Simulation summary

Crystal  Symmetry  Theory  Result  measured
NaLiTaNbO₆  R3, #146  PBEsol  ρ_calc 5.868 g/cm^3; mean nearest-neighbour (NN) spacing 1.975 Å; cell parameter a 5.336 Å; unit-cell parameter c 13.76 Å; average distance between Li and its 6 nearest neighbours 2.216 Å; average distance between Na and its 6 nearest neighbours 2.413 Å  -
wurtzite indium monoantimonide  P6₃mc, #186  MACE-MPA-0 (machine-learned potential)  volume 36.1 A^3/atom  InSb (F-43m): volume = 33.98 Å³/atom (diffraction)